Simulation summary

According to GAM, Ta$_{2}$CrCu (Fm$\bar{3}$m) has a volume per atom of 15.1 A^3/atom. At the LDA level, Zn$_{2}$Hg$_{2}$SeTe$_{3}$ (Pmm2) shows a volume per atom of 28.6 A^3/atom. In the lab, unstrained CoFe (Pm-3m) shows a volume of 11.66 Å³/atom (diffraction). At the MEAM (force field) level, B2 CoFe (under biaxial strain of -1.2% in the (110) plane) shows a volume per atom of 11.5 A^3/atom. At the OFR2 level, Al2SbAs (P4/mmm) shows a volume per atom of 20.8 A^3/atom.